Relaxed structures from a DFT study of Bi on Ta's site in Ta3N5 (Cmcm)

They can include metastable forms and reference structures, such as a clean host or a free molecule. Learned potentials proposed many of the starting structures, and made any amorphous part.

A periodic cell (BiN50Ta29, charge +2), relaxed in DD-RSH-CAM with forces of up to 0.24 eV/Å left:
80
Lattice="0 -10.2616 0 0 0 10.2984 -9.6807 -5.1308 0" pbc="T T T"
Ta -1.922 -6.404 0.443
N -9.675 -12.168 0.478
Ta -9.632 -6.697 0.506
Ta -7.725 -11.592 0.638
Ta -5.775 -6.444 0.597
Ta -3.881 -11.629 0.657
N -1.949 -2.121 0.735
N -5.779 -12.235 0.754
N -7.69 -7.038 0.811
N -3.786 -7.097 0.913
N -4.224 -9.765 1.152
N -7.782 -9.734 1.211
N -5.806 -4.617 1.228
N -1.865 -4.682 1.254
N -0.982 -10.191 1.486
N -1.981 -10.031 2.017
Ta -5.803 -13.329 2.581
N -7.681 -12.513 2.558
Ta -4.103 -8.288 2.555
Ta -7.805 -8.243 2.607
Bi -0.114 -8.181 2.587
N -5.859 -7.618 2.608
Ta -1.93 -3.128 2.582
N -3.853 -2.421 2.592
N -0.007 -2.398 2.604
N -3.938 -9.784 3.95
N -5.793 -4.618 3.93
N -7.752 -9.73 3.955
N -1.889 -4.62 3.972
N -9.565 -14.922 4.084
N -3.775 -7.086 4.239
N -5.788 -12.232 4.4
N -7.706 -7.06 4.402
N -1.912 -1.969 4.415
Ta -3.865 -11.63 4.54
N -9.675 -12.099 4.564
Ta -7.736 -11.578 4.555
Ta -9.636 -6.494 4.596
Ta -5.76 -6.454 4.55
Ta -1.906 -6.396 4.716
Ta -3.848 -8.895 5.729
Ta -5.788 -3.705 5.746
Ta -9.635 -13.99 5.789
Ta -7.681 -8.833 5.776
Ta -1.923 -3.64 5.779
N -5.757 -8.225 5.902
N -3.845 -3.103 5.933
N -7.707 -13.37 5.953
N -1.927 -8.261 5.96
N -9.637 -8.218 5.97
N -7.642 -10.672 6.38
N -3.835 -10.706 6.379
N -5.743 -5.569 6.356
N -1.998 -5.54 6.42
N -9.67 -5.556 6.494
N -5.753 -12.887 7.726
N -9.653 -12.85 7.731
Ta -7.606 -12.181 7.716
Ta -3.822 -12.21 7.732
N -7.704 -7.76 7.737
N -3.891 -7.801 7.725
Ta -9.615 -7.074 7.71
Ta -5.779 -7.076 7.716
Ta -2.033 -7.137 7.717
N -1.891 -2.669 7.759
N -2.048 -5.563 9.038
N -7.59 -10.678 9.069
N -3.75 -10.727 9.101
N -5.741 -5.573 9.097
N -9.604 -5.507 9.275
Ta -9.651 -13.789 9.417
N -7.69 -13.373 9.516
N -1.959 -8.29 9.491
N -5.779 -8.205 9.54
N -3.867 -3.114 9.525
N -9.634 -8.243 9.561
Ta -7.655 -8.872 9.678
Ta -3.891 -8.9 9.69
Ta -5.789 -3.71 9.696
Ta -1.97 -3.661 9.674

A periodic cell (BiN50Ta29, charge +1, net moment 1 μB), relaxed in DD-RSH-CAM with forces of up to 0.46 eV/Å left:
80
Lattice="0 -10.2616 0 0 0 10.2984 -9.6807 -5.1308 0" pbc="T T T"
Ta -1.891 -6.415 0.439
Ta -9.63 -6.562 0.522
Ta -3.911 -11.68 0.597
N -0.069 -7.073 0.586
Ta -5.798 -6.481 0.588
N -5.809 -12.294 0.706
Ta -7.847 -11.705 0.714
N -7.713 -7.113 0.749
N -1.93 -1.97 0.729
N -3.775 -7.108 0.968
N -9.551 -14.974 1.095
N -7.86 -9.804 1.203
N -3.979 -9.823 1.188
N -5.837 -4.659 1.217
N -1.92 -4.622 1.203
Bi -1.18 -9.098 2.511
Ta -7.866 -8.311 2.549
Ta -4.193 -8.315 2.539
N -5.939 -7.677 2.54
Ta -5.832 -13.35 2.551
N -7.613 -12.501 2.585
Ta -1.971 -3.113 2.553
N -3.869 -2.383 2.558
N -0.038 -2.409 2.571
N -0.757 -7.11 3.283
N -7.715 -9.779 3.929
N -3.848 -9.8 3.94
N -5.833 -4.643 3.933
N -2.084 -4.57 3.965
N -0.041 -9.804 4.074
N -3.883 -7.115 4.216
N -5.759 -12.258 4.421
Ta -7.651 -11.667 4.449
N -7.733 -7.099 4.356
N -0.069 -6.891 4.381
N -1.923 -1.962 4.396
Ta -3.846 -11.643 4.542
Ta -9.65 -6.561 4.578
Ta -5.84 -6.475 4.552
Ta -2.09 -6.354 4.632
Ta -7.704 -8.92 5.757
Ta -3.861 -8.916 5.769
Ta -5.813 -3.744 5.76
Ta -1.929 -3.676 5.815
Ta -9.643 -14.076 5.869
N -7.753 -13.388 5.861
N -9.644 -8.265 5.905
N -5.779 -8.276 5.886
N -1.924 -8.251 5.891
N -3.871 -3.13 5.935
N -7.721 -10.737 6.359
N -3.861 -10.732 6.378
N -9.564 -5.627 6.417
N -5.786 -5.615 6.354
N -1.922 -5.534 6.437
N -5.814 -12.963 7.713
N -9.671 -12.929 7.705
Ta -3.869 -12.274 7.721
Ta -7.713 -12.22 7.718
N -7.692 -7.847 7.726
N -3.864 -7.836 7.698
Ta -9.599 -7.167 7.744
Ta -5.766 -7.149 7.725
Ta -1.924 -7.149 7.679
N -1.918 -2.676 7.73
N -9.649 -5.628 9.026
N -1.975 -5.562 9.033
N -7.645 -10.757 9.074
N -3.854 -10.742 9.053
N -5.749 -5.625 9.084
N -7.746 -13.421 9.516
N -9.646 -8.302 9.518
N -5.765 -8.278 9.548
N -1.955 -8.289 9.486
N -3.874 -3.143 9.508
Ta -9.66 -14 9.644
Ta -7.691 -8.945 9.671
Ta -3.861 -8.934 9.665
Ta -5.831 -3.738 9.68
Ta -1.938 -3.679 9.671

A periodic cell (BiN50Ta29), relaxed in DD-RSH-CAM with forces of up to 0.17 eV/Å left:
80
Lattice="0 -10.2616 0 0 0 10.2984 -9.6807 -5.1308 0" pbc="T T T"
Ta -7.731 -11.624 0.592
Ta -3.869 -11.633 0.611
Ta -9.677 -6.556 0.601
Ta -5.804 -6.501 0.614
Ta -1.947 -6.493 0.591
N -3.885 -7.109 0.747
N -0.003 -7.075 0.722
N -5.799 -12.241 0.754
N -7.739 -7.127 0.754
N -1.942 -1.99 0.758
N -9.678 -14.951 1.098
N -7.731 -9.78 1.215
N -3.874 -9.781 1.213
N -5.812 -4.649 1.215
N -1.965 -4.646 1.215
N -7.676 -12.649 2.573
Ta -7.748 -8.258 2.571
Ta -3.905 -8.266 2.573
Bi -0.006 -8.342 2.573
N -5.819 -7.55 2.569
N -2.019 -7.514 2.571
Ta -5.799 -3.132 2.572
Ta -1.961 -3.127 2.571
N -3.868 -2.427 2.571
N -0.002 -2.42 2.571
N -7.72 -9.779 3.931
N -3.871 -9.781 3.933
N -5.807 -4.651 3.933
N -1.956 -4.647 3.931
N -9.675 -14.953 4.05
N -5.799 -12.241 4.39
N -7.741 -7.127 4.386
N -3.886 -7.112 4.395
N -0.004 -7.074 4.419
N -1.943 -1.99 4.385
Ta -3.871 -11.633 4.538
Ta -5.808 -6.502 4.535
Ta -7.731 -11.624 4.554
Ta -1.948 -6.492 4.553
Ta 0 -1.426 4.552
Ta -9.679 -14.037 5.84
Ta -7.727 -8.884 5.764
Ta -3.868 -8.884 5.763
Ta -5.811 -3.754 5.761
Ta -1.949 -3.751 5.763
N -7.736 -13.412 5.933
N -9.675 -8.287 5.908
N -5.801 -8.28 5.922
N -1.935 -8.28 5.933
N -3.871 -3.147 5.919
N -7.732 -10.731 6.373
N -3.863 -10.736 6.365
N -5.813 -5.606 6.364
N -1.956 -5.598 6.372
N -0.004 -0.494 6.397
N -9.674 -12.925 7.723
N -5.793 -12.942 7.723
Ta -7.71 -12.264 7.724
Ta -3.852 -12.265 7.723
N -7.735 -7.833 7.723
N -3.872 -7.81 7.723
Ta -9.664 -7.159 7.723
Ta -5.794 -7.134 7.723
Ta -1.936 -7.13 7.723
N -1.932 -2.702 7.721
N -9.678 -5.625 9.047
N -7.717 -10.731 9.072
N -3.858 -10.737 9.076
N -5.807 -5.607 9.076
N -1.943 -5.597 9.068
N -7.736 -13.414 9.513
N -9.678 -8.287 9.536
N -5.802 -8.28 9.526
N -1.936 -8.279 9.513
N -3.871 -3.146 9.527
Ta -0.001 -8.906 9.6
Ta -7.73 -8.879 9.678
Ta -3.871 -8.884 9.678
Ta -5.813 -3.756 9.68
Ta -1.95 -3.751 9.679

A periodic cell (BiN50Ta29, charge -1, net moment 1 μB), relaxed in DD-RSH-CAM with forces of up to 0.10 eV/Å left:
80
Lattice="0 -10.2616 0 0 0 10.2984 -9.6807 -5.1308 0" pbc="T T T"
Ta -7.739 -11.627 0.604
Ta -3.866 -11.627 0.608
Ta -9.678 -6.558 0.575
Ta -5.808 -6.496 0.613
Ta -1.938 -6.497 0.601
N -5.785 -12.244 0.736
N -3.899 -7.119 0.725
N -0.003 -7.044 0.652
N -7.741 -7.128 0.751
N -1.939 -1.99 0.754
N -9.679 -14.974 1.06
N -7.732 -9.778 1.217
N -3.868 -9.775 1.217
N -5.818 -4.643 1.218
N -1.962 -4.646 1.216
N -7.632 -12.571 2.573
Ta -7.759 -8.257 2.572
Bi -0.006 -8.343 2.573
Ta -3.912 -8.237 2.573
N -5.824 -7.531 2.57
N -2.066 -7.436 2.572
Ta -5.789 -3.102 2.572
Ta -1.948 -3.127 2.57
N -0.002 -2.452 2.57
N -3.861 -2.414 2.57
N -7.722 -9.778 3.93
N -3.865 -9.776 3.929
N -5.815 -4.645 3.929
N -1.957 -4.646 3.931
N -9.675 -14.974 4.086
N -5.786 -12.244 4.407
N -7.743 -7.129 4.39
N -3.901 -7.118 4.417
N -1.941 -1.99 4.387
Ta -7.74 -11.626 4.545
Ta -3.868 -11.627 4.54
N -0.004 -7.04 4.491
Ta -5.812 -6.496 4.535
Ta -1.94 -6.495 4.544
Ta -0.001 -1.426 4.578
Ta -9.68 -14.051 5.84
Ta -7.726 -8.895 5.766
Ta -3.871 -8.879 5.76
Ta -5.807 -3.751 5.76
Ta -1.951 -3.763 5.766
N -7.732 -13.422 5.933
N -9.676 -8.312 5.911
N -5.806 -8.283 5.926
N -1.937 -8.291 5.935
N -3.866 -3.148 5.922
N -7.706 -10.733 6.38
N -3.866 -10.736 6.366
N -5.811 -5.605 6.365
N -1.979 -5.6 6.379
N -0.002 -0.512 6.423
N -9.672 -12.903 7.722
N -5.789 -12.948 7.723
Ta -7.711 -12.264 7.724
Ta -3.852 -12.268 7.723
N -7.732 -7.84 7.723
N -3.876 -7.815 7.723
Ta -9.664 -7.182 7.725
Ta -5.796 -7.139 7.723
Ta -1.934 -7.133 7.722
N -1.937 -2.711 7.722
N -9.673 -5.643 9.018
N -7.694 -10.733 9.066
N -3.861 -10.737 9.075
N -5.808 -5.607 9.075
N -1.97 -5.6 9.064
N -7.732 -13.423 9.513
N -9.678 -8.315 9.531
N -5.806 -8.283 9.521
N -1.938 -8.292 9.509
N -3.868 -3.149 9.524
Ta 0 -8.92 9.601
Ta -7.728 -8.893 9.677
Ta -3.873 -8.88 9.68
Ta -5.81 -3.754 9.681
Ta -1.954 -3.764 9.677

A periodic cell (BiN50Ta29, charge -2), relaxed in DD-RSH-CAM:
80
Lattice="0 -10.2616 0 0 0 10.2984 -9.6807 -5.1308 0" pbc="T T T"
Ta -9.679 -6.548 0.549
Ta -7.746 -11.621 0.618
Ta -3.864 -11.61 0.607
N -0.005 -7.002 0.595
Ta -5.813 -6.48 0.613
Ta -1.932 -6.49 0.615
N -5.773 -12.237 0.718
N -3.913 -7.116 0.703
N -7.744 -7.117 0.752
N -1.937 -1.981 0.753
N -0.011 -9.857 1.03
N -7.73 -9.767 1.219
N -3.864 -9.759 1.222
N -5.822 -4.627 1.221
N -1.964 -4.635 1.215
N -7.587 -12.49 2.576
Bi -0.008 -8.33 2.574
Ta -7.769 -8.245 2.574
Ta -3.916 -8.2 2.574
N -5.826 -7.502 2.574
N -2.114 -7.353 2.574
Ta -5.779 -3.064 2.574
Ta -1.934 -3.115 2.571
N -0.002 -2.486 2.571
N -3.857 -2.389 2.572
N -7.724 -9.766 3.934
N -3.862 -9.759 3.928
N -5.823 -4.627 3.929
N -1.96 -4.634 3.936
N -0.001 -9.855 4.119
N -5.772 -12.238 4.428
N -7.745 -7.117 4.393
N -3.914 -7.115 4.442
N -1.939 -1.98 4.391
Ta -7.749 -11.621 4.534
Ta -3.865 -11.609 4.547
Ta -5.817 -6.478 4.539
Ta -1.934 -6.487 4.535
N -0.005 -6.998 4.555
Ta -0.002 -1.415 4.606
Ta -7.728 -8.895 5.769
Ta -3.877 -8.866 5.761
Ta -0.002 -8.925 5.836
Ta -1.956 -3.763 5.772
Ta -5.808 -3.74 5.762
N -7.733 -13.42 5.934
N -9.679 -8.328 5.918
N -5.813 -8.274 5.931
N -1.942 -8.292 5.94
N -3.866 -3.138 5.926
N -7.683 -10.724 6.386
N -3.869 -10.727 6.37
N -5.813 -5.596 6.369
N -2.005 -5.592 6.386
N -0.002 -0.522 6.445
N -9.675 -12.875 7.724
N -5.79 -12.945 7.724
Ta -7.717 -12.254 7.725
Ta -3.855 -12.261 7.726
N -7.733 -7.835 7.725
N -3.885 -7.811 7.725
Ta -9.667 -7.193 7.729
Ta -5.804 -7.133 7.725
Ta -1.935 -7.125 7.724
N -1.946 -2.706 7.725
N -9.667 -5.653 8.998
N -7.677 -10.725 9.064
N -3.865 -10.728 9.076
N -5.814 -5.597 9.076
N -1.997 -5.593 9.062
N -7.735 -13.421 9.516
N -5.813 -8.275 9.518
N -1.942 -8.293 9.507
N 0 -3.203 9.525
N -3.868 -3.142 9.524
Ta -0.003 -8.926 9.61
Ta -7.729 -8.895 9.678
Ta -3.878 -8.866 9.681
Ta -1.96 -3.764 9.675
Ta -5.811 -3.741 9.683
